Compound  Symmetry  Case  Theory  Remark  Magnetization M [μB/atom]  experimental value
hcp Co  P63/mmc  -  PBE  -  1.6  saturation moment per atom 1.7 μB (bulk)
tetragonal dimolybdenum nitride  -  -  PBE+U  in its own antiferromagnetic order  0.0  -
rock-salt CrN  Fm-3m  -  vdW-DF-cx  in its own antiferromagnetic order  0.0  -
full-Heusler Co2TiGa  -  -  rVV10  -  0.2  saturation moment per atom 0.188 μB (at 4.2 or 5 K)
iron(II) iodide  P-3m1  -  r2SCAN+U+rVV10  in its own antiferromagnetic order  0.0  -
Sr3Cr2O8  R-3m  -  HSE06  -  0.2  Sr3Cr2O8 (monoclinic, orbitally ordered, C2/c): saturation moment per atom 0.1515 μB (single crystal, in a saturating field, 1.5 K, pulsed high-field magnetisation)
YBCO-124 (Ba2YCu4O8)  -  -  r2SCAN  in its own antiferromagnetic order  0.0  -
braunite Mn7SiO12  -  -  r2SCAN  -  1.4  -
YIG  Ia-3d  -  RPBE  -  0.2  saturation moment per atom 0.25 μB (garnet, 0 K)
europium manganite  Pnma  -  r2SCAN+D4  -  0.6  -
B2 TiNi  Pm-3m  -  vdW-DF3-opt2  -  0.0  -
europium(II) fluoride  Fm-3m  -  revPBE+D3  -  2.3  -
lutetium nickel borocarbide  I4/mmm  -  HSE06+D3  -  0.1  -
MoPt2-type VPt2  Immm  -  vdW-DF3-opt2  -  0.0  -
Ti3SiC2  P63/mmc  -  vdW-DF-cx  -  0.0  -
NaCl-type thulium monotelluride  -  valence configuration includes 4f  RPBE  -  0.5  -
CeMoO4Cl  Pc  -  B3LYP  -  0.1  -
dicobalt boride  I4/mcm  -  vdW-DF-cx  -  0.6  net moment 0.54 μB/atom (at a low temperature, by magnetometry, on a single crystal)
GdRu2  P63/mmc  -  HSE06  -  2.0  saturation moment per atom 2.12 μB (C14)
hexagonal palladium silicide  -  -  PBE0  -  0.0  -
iron monoaluminide  Pm-3m  -  revTPSS  in its own antiferromagnetic order  0.0  -
bismuth iron oxide (Bi2Fe4O9)  Pbam  -  vdW-DF-cx  in its own antiferromagnetic order  0.0  -
iseite (Mn2Mo3O8)  -  -  BLYP  -  0.0  -
MnIrSn  F-43m  -  optB86b-vdW  in its own antiferromagnetic order  0.0  -
lutetium  P6_3/mmc  -  r2SCAN0  -  0.7  -
V2GeC  P63/mmc  -  r2SCAN+D3  -  0.0  -
L12 LuPt3  -  -  PBE+D3  -  0.0  -
Ba2YCu3O7  Pmmm  -  revPBE  -  0.0  -
hcp Gd  P63/mmc  -  rev-vdW-DF2  in its own antiferromagnetic order  0.0  saturation moment per atom 7.55 μB (0 K)
Heusler Ni2NbAl  -  -  HSE06+D3  -  0.0  -
Magnéli phase violet tungsten oxide  -  -  MS2  -  0.0  -
C15 HfCo2  Fd-3m  -  OFR2  -  0.5  -